Calculated properties

We ran PET-OMAD-S (machine-learned potential) on cubic Si3As4 (#215) and found that its K0 is 61 GPa. When a two-dimensional structure of Bi2TaNbSe8 is calculated with DFT (LDA), the E_form is -0.41 eV atom⁻¹. When a two-dimensional structure of Ga6Te2SSe3 is calculated with DFT-r2SCAN (remark: doubtful), the VBM depth below vacuum is 5.79 eV. We ran DFT-r2SCAN on the (010) surface of Ti3CoPd2Ge3 (Amm2) (5.7 Å film) and found that its surface formation energy is 2.05 J/m2. We ran DFT-PBE on HfVB4 (Immm) and found that its D_calc is 8.350 g/cm³, its mean nearest-neighbour (NN) spacing is 1.982 Å, its lattice constant a is 3.084 Å, its length of lattice vector b is 5.314 Å, its c-axis lattice parameter is 6.618 Å and its mean interatomic distance between hafnium and its 12 nearest neighbouring atoms is 2.431 Å. When the (100) surface of ε-HfH2 (I4/mmm) (6.9 Å film) is calculated with DFT-PBEsol, the extent of the slab's atomic coordinates along the surface normal is 5.364 Å and the separation of the closest pair of atoms is 1.919 Å. When the (111) surface of PtIn2 (Fm-3m) (14.9 Å film) is calculated with WC, the average DOS within approximately ±0.2 eV of the Fermi level is 0.419 states/eV per atom. When the (010) surface of TiNbO4 (Cmmm) (13.4 Å film) is calculated with DFT (LDA), the average DOS within approximately ±0.2 eV of the Fermi level is 0.570 states/eV per atom. When the (10-10) L11 CoPt surface (#166) (slab thickness = 4.7 Å) is calculated with MEAM (force field), the surface formation energy is 2.50 J/m2. When behierite (BTaO4) is calculated with HSE06@PBE, the computed energy gap is 5.61 eV. We ran DFT-r2SCAN on a tin atom occupying an indium lattice site (Sn_In) in hexagonal LuPdIn (#189) (x_Sn = 16.7%) and found that its average DOS within approximately ±0.4 eV of the Fermi level is 0.481 states/eV per atom. We ran DFT-PBE on tetragonal lead(II) titanate (remark: doubtful: it relaxed to a cell whose proportions differ from the given one's by over 8%) and found that its mean atomic volume is 14.1 Å³/atom. When it is measured, the volume is 12.62 Å³/atom (298 K, diffraction).